DFT results

compound  space group  system  method  result  measured
titanium niobium nitride (TiNbN2)  P4/mmm, #123  ε_biax = +1.5% in the (001) plane  DFT (PBE)  unit-cell parameter a 3.120 angstrom; c 4.298 angstrom; theoretical density 6.697 g/cm^3; mean NN distance 2.149 angstrom; shortest bond length from Ti to its first coordination sphere 2.149 angstrom; longest center-to-vertex distance in the Ti coordination polyhedron 2.206 angstrom  -
Ti4In2CN  P-3m1, #164  uniaxial strain ε = -3% along [11-20]  DFT (PBEsol)  unit-cell parameter a 3.085 angstrom; c 13.98 angstrom; theoretical density 6.567 g/cm^3; mean NN distance 2.294 angstrom; shortest bond length from In to its first coordination sphere 2.966 angstrom; longest center-to-vertex distance in the In coordination polyhedron 3.085 angstrom  -
Zr2TiPdSi4  Pm  -3.6% biaxial strain in the (001) plane  DFT (PBE)  unit-cell parameter a 4.897 angstrom; b 3.592 angstrom; c 7.463 angstrom; theoretical density 5.681 g/cm^3; mean NN distance 2.471 angstrom; shortest bond length from Zr to its first coordination sphere 2.611 angstrom  -
GeY2Sb2Te7  P3m1, #156  -  rev-vdW-DF2  unit-cell parameter a 4.298 angstrom; c 24.01 angstrom; theoretical density 5.996 g/cm^3; mean NN distance 3.008 angstrom; shortest bond length from Y to its first coordination sphere 3.001 angstrom; longest center-to-vertex distance in the Y coordination polyhedron 3.150 angstrom  -
α-GeTe  R3m  -  DFT (PBEsol)  unit-cell parameter a 4.163 angstrom; c 10.48 angstrom; theoretical density 6.339 g/cm^3; mean NN distance 2.829 angstrom; shortest bond length from Ge to its first coordination sphere 2.829 angstrom; longest center-to-vertex distance in the Ge coordination polyhedron 3.129 angstrom  a = 4.165, c = 10.67 Å (rhombohedral distorted rocksalt, 309 K, hexagonal setting, neutron powder diffraction), density = 6.14 g/cm³
GeSb2Se4  -  freestanding sheet  rev-vdW-DF2  unit-cell parameter a 3.983 angstrom; mean NN distance 2.778 angstrom; height difference Δz between the highest and lowest atoms 10.54 angstrom  -
AlB3N4  Amm2, #38  pressure: 2 GPa  rVV10  unit-cell parameter a 2.647 angstrom; b 12.52 angstrom; c 9.417 angstrom; theoretical density 2.457 g/cm^3; mean NN distance 1.516 angstrom; shortest bond length from N to its first coordination sphere 1.364 angstrom  -
iron nickel nitride (Fe2Ni2N)  P4/mmm, #123  ε_biax = -2.4% in the (001) plane  DFT (PBE)  unit-cell parameter a 3.663 angstrom; c 3.865 angstrom; theoretical density 7.782 g/cm^3; mean NN distance 2.004 angstrom; shortest bond length from Fe to its first coordination sphere 1.932 angstrom; longest center-to-vertex distance in the Fe coordination polyhedron 2.663 angstrom  -